Calculated properties

Calculations on intermetallic AgZr6Al [#123] with EAM (force field) yield a V/N of 22.1 Å3/atom.
With r2SCAN meta-GGA, we obtain for CdHg2SSe2 [Cmc21] a V/N of 28.1 Å3/atom.
With DFT (PBEsol), we obtain for intermetallic TiCo7 [#225] a ΔEf of -0.09 eV per atom.
With PET-OMat-S (machine-learned potential), we obtain for CrB-type ScSi (P = 5 GPa) a V/N of 17.4 Å3/atom.
Calculations on intermetallic Ti2Ni [#139] (lattice fixed to that of Ti2Au) with r2SCAN meta-GGA yield a bulk resistivity × MFP, basal plane of 12.39 10⁻¹⁶ Ω m² and a c-axis resistivity scaling figure of merit (ρ0λ) of 8.236 10⁻¹⁶ Ω m².
Calculations on In2SeS [#160] with PBEsol+D3 yield an electron band mass of 0.08 m_e.
Calculations on BaCuSn [P63/mmc] with DFT (PBEsol) yield a lowest zone-center optical phonon frequency (negative if imaginary) of 52.86 cm-1, a basal-plane resistivity due to electron-phonon scattering at 300 K of 25.32 micro-ohm cm, a phonon-limited resistivity along the c axis at 300 K of 159.2 micro-ohm cm, an electron-phonon interaction constant lambda of 0.482 and an electron mean free path at 300 K of 4.542 nm.
Calculations on BaSiP2O8 [#12] with r2SCAN+D4 yield an electron band mass of 0.53 m_e.
Calculations on the yttrium nickel silicide YNi4Si [#65] (lattice fixed to that of YNi4Al) with r2SCAN meta-GGA yield a calculated band gap Eg of 0.00 eV.
Calculations on the rubidium zinc indium bromide RbZnInBr6 [#149] with DFT (PBEsol) yield a hole effective mass mh* harmonically averaged over directions of 1.400 m_e, a shear modulus (VRH average) of 6.16 GPa, an E_VRH of 16.28 GPa, a C11 of 32.57 GPa and a C12 of 15.09 GPa.
Calculations on Li3BaSr2P3 [R32] with PBEsol+D3(BJ) yield an electron band mass of 0.16 m_e.
Calculations on Hf2GeS4Se2 [#8] (uniaxial strain ∥ [010]: -0.5%) with r2SCAN+D3(BJ) yield a mean lateral strain ε_lat of 0.123 %.
Calculations on the scandium zirconium oxide ScZr3O [#221] with DFT (PBEsol) yield a density of states within about 0.2 eV of the Fermi energy of 0.984 states/eV per atom, a shear modulus (VRH average) of 65.01 GPa, an E_VRH of 166.4 GPa, a C11 of 200.0 GPa, a C12 of 89.04 GPa and a C44 of 72.27 GPa.
Calculations on the rubidium lithium gallium sulfide RbLiGa2S4 [#82] (under biaxial strain of +1% in the (100) plane) with HSE06 hybrid DFT yield a calculated band gap Eg of 3.49 eV.
With r2SCAN meta-GGA, we obtain for BaSr2ZnSi2O8 [#164] a lowest zone-center optical phonon frequency (negative if imaginary) of 48.53 cm-1.
With DFT (PBEsol), we obtain for CsNaSeF6 [#149] (under biaxial strain of -2% in the (0001) plane) (remark: without LO-TO splitting) an ω_max(Γ) of 521 cm-1.
With r2SCAN+SOC, we obtain for the zinc cadmium aluminum telluride ZnCd2Al2Te6 [#1] (remark: doubtful: it includes the strain energy of another functional's geometry) a ΔEf of -0.54 eV per atom.
With r2SCAN meta-GGA, we obtain for the potassium tantalum nitride KTaN2 [#122] a calculated band gap Eg of 3.06 eV. When KTaN2 (Pbca) is measured, the band gap is 2.5 eV (powder, diffuse reflectance).
With DFT (PBEsol), we obtain for LiCdPTe4 [#82] an elastic Debye temperature θD of 116.0 K.
With DFT (PBEsol), we obtain for the indium oxide In2O3 [#114] a highest Γ-point phonon frequency of the simulation cell of 655.4 cm-1.
Calculations on B3As2Sb [#44] (+3% axial strain along [010] at fixed cross-section) with HSE06 hybrid DFT yield a calculated band gap Eg of 1.29 eV.
Calculations on the lead fluoride PbF2 [#136] with DFT (PBEsol) yield a V/N of 20.2 Å3/atom. When PbF2 (Fm-3m) is measured, the volume is 18.02 Å³/atom (diffraction).
With r2SCAN+rVV10, we obtain for Ge2NiF6 [P-3] (remark: doubtful) a calculated band gap Eg of 2.78 eV.
Calculations on Zn6S3Se2Te [#156] (under biaxial strain of +0.75% in the (0001) plane) with r2SCAN meta-GGA (remark: without LO-TO splitting) yield an ω_max(Γ) of 329 cm-1.